TiNiGe (F-43m), in the unit cell of TiNiSn
functional: DFT (PBEsol)
B0: 77 GPa

WZrSSe3 (P3m1)
functional: GFN1-xTB (tight binding)
remark: doubtful: it relaxed to a cell whose proportions differ from the given one's by over 8%
calculated band gap: 0.00 eV

quartz-type AlAsO4, (0001) in-plane biaxial strain of +4.5%
functional: SevenNet-l3i5+D3(BJ) (machine-learned potential)
atomic volume: 14.6 Å^3/atom
experiment: unstrained AlAsO4 (P3121): volume = 13.66 Å³/atom (diffraction)

LiZnF3 (Pnma)
functional: DFT (LDA)
softest optical mode frequency at q = 0 (negative if unstable): -83.60 cm⁻¹

Ag3VO4 (C2/c), -0.75% biaxial strain in the (001) plane
functional: PET-OMAD-S+D3(BJ) (machine-learned potential)
strain energy: 0.325 meV/atom
average in-plane stress (tensile positive): -0.528 GPa

Fe2CoNi (Pmmm), (001) in-plane biaxial strain of +2%
functional: DFT (LDA)
calculated band gap: 0.00 eV

cubic double perovskite Ba2BiTaO6, +1% uniaxial strain parallel to [111]
functional: DFT (r2SCAN)
strain energy: 0.567 meV/atom
stress along the uniaxial loading direction (positive for tension): 1.106 GPa

Ta3NbC4 (I4/mmm), -2.25% uniaxial strain parallel to [100]
functional: DFT (PBEsol)
density of states N(E) averaged over approximately EF ± 0.2 eV: 0.311 states/eV per atom
strain energy: 15.24 meV/atom
stress along the uniaxial loading direction (positive for tension): -19.62 GPa

2H-CuGaO2, (11-20) in-plane biaxial strain of -1%
functional: DFT (LDA)
remark: doubtful
orientationally averaged effective hole mass (harmonic average): 2.857 m₀

PbAl2HfO6 (P4/mmm), under 4 GPa
functional: DFT (PBEsol)
atomic volume: 9.9 Å^3/atom

K2TiMoO6 (P4/mmm), at 15 GPa
functional: DFT (PBEsol)
atomic volume: 11.1 Å^3/atom

GaAlAsSb (P3m1)
functional: DFT (LDA)
atomic volume: 25.0 Å^3/atom